DFT results

rhombohedral BaTiO3 (R3m), +1.2% biaxial strain in the (0001) plane by GW (G₀W₀@LDA) → computed bandgap energy 4.3 eV [experiment: unstrained BaTiO3 (tetragonal, P4mm): band gap 3.3 eV]
Al (Fm-3m) by r2SCAN+rVV10 → mean atomic volume 16 Å3/atom [experiment: volume 16.41 Å³/atom (diffraction)]
In2GeSiO7 (Cm) by DFT-PBEsol → lowest ω_opt(Γ) (< 0 if imaginary) 104.1 1/cm
TaVC2 (R-3m) by DFT-r2SCAN → density of states within about 0.2 eV of the Fermi energy 0.396 states/eV per atom, average band velocity magnitude at EF 5.024 10⁵ m/s
CeBiSe2Cl2 (P4mm) by PBE+D3(BJ) → density of states within about 0.2 eV of the Fermi energy 1.207 states/eV per atom, near-EF spin polarization 87.65 %, maximum atom-resolved spin moment 0.846 μ_B
wurtzite AlAs (P63mc), [11-20] axis strained uniaxially by -3.6% by DFT-PBEsol → lowest ω_opt(Γ) (< 0 if imaginary) 63.96 1/cm, orientationally averaged electronic relative permittivity εr,∞ 9.527 [experiment: unstrained AlAs (F-43m): electronic permittivity 8.16]
LaAlO3 (R-3), at 4.5 GPa by DFT-HSE06 → computed bandgap energy 5.8 eV [experiment: LaAlO3 (perovskite) at ambient pressure: band gap 5.6 eV (d-state bandgap)]
Li7NbO6 (R3), +2% biaxial strain in the (0001) plane by DFT-r2SCAN (remark: doubtful) → effective mass of electrons 2.83 m_0
α-quartz SiO2 by PBE0@PBE → computed lowest direct band-gap energy E_dir 8.614 eV [experiment: SiO2 (P42/mnm): optical gap 8.75 eV (single crystal, 290 K, optical absorption threshold)]
GaScBN3 (P3m1), with the lattice vectors of GaAlBN3 by DFT-PBE → effective mass of electrons 0.78 m_0
CaSrCuO3 (calcium strontium copper oxide) (Imm2) by DFT (LDA) → calculated density 5.163 g cm⁻³, mean NN distance 2.058 Å, a-axis lattice constant 3.320 Å, lattice constant b 3.818 Å, lattice parameter c 12.14 Å, average nearest-neighbor distance at the 7-coordinate Ca site 2.461 Å
BaSrRu2O6 (Fm-3m) by DFT-PBEsol → magnetic moment 0.3 μ_B/atom